Calculated properties

PBEsol run on BaSrICl3 in R3m finished: wavenumber of the lowest-lying optical phonon at the Brillouin zone centre (negative if imaginary) = 43.36 1/cm, orientationally averaged electronic relative permittivity εr,∞ = 3.204, direction-averaged n(0) = 1.790, birefringence Δn (ne − no) = -0.007
r²SCAN+D3(BJ)-ATM run on orthorhombic Ga in Cmcm, #63 finished: atomic volume = 17.8 Å^3/atom [expt.: volume = 18.68 Å³/atom (257 K, diffraction)]
r2SCAN run on orthorhombic Zn₃STe₂ in Imm2, #44 finished: ε(0) = 10.3
PET-OMat-S+D3(BJ) (machine-learned potential) run on orthorhombic SO₂Cl₂ in Fdd2, #43 finished: atomic volume = 21.8 Å^3/atom
rev-vdW-DF2 run on monoclinic CuSiS₃ in C2/m, #12 finished: total magnetic moment per atom = 0.07 Bohr magnetons per atom
r2SCAN run on B1 YN, -1.5% uniaxial strain along [001] finished: atomic volume = 14.5 Å^3/atom [expt.: unstrained YN (Fm-3m): volume = 14.50 Å³/atom (diffraction)]
PBEsol run on monoclinic La₂AsTe in C2/m, #12 finished: electronic density of states near the Fermi level (within about 0.4 eV) = 0.442 states/eV per atom
rigid-ion Morse (force field) run on orthorhombic Sc₂SrO₄ in Ama2, #40, -0.5% biaxial strain in the (010) plane finished: strain energy = 0.224 meV per atom, average in-plane stress (tensile positive) = -0.395 GPa
vdW-DF-cx run on rhombohedral Mg₇S₂Se₃Te₂ in R3m, #160 finished: calculated bandgap energy = 1.38 eV
HSE06 run on cubic AlCuIrZr in F4̄3m, #216 finished: atomic volume = 15.5 Å^3/atom
PBEsol run on orthorhombic InPdTi in Cmcm, #63 finished: spin polarization near EF = -15.09 %, Voigt–Reuss–Hill shear modulus = 38.72 GPa, Young's modulus E in the Hill approximation = 105.8 GPa, Drude ħω_p (rms average over x, y and z) = 2.679 eV, directionally averaged resistivity–mean free path product = 19.33 10⁻¹⁶ Ω m², ν (Hill average) = 0.366
r²SCAN+D3(BJ)-ATM run on orthorhombic Ga₂AgCuPt₄ in Cmmm, #65 finished: E_f = -0.42 eV atom⁻¹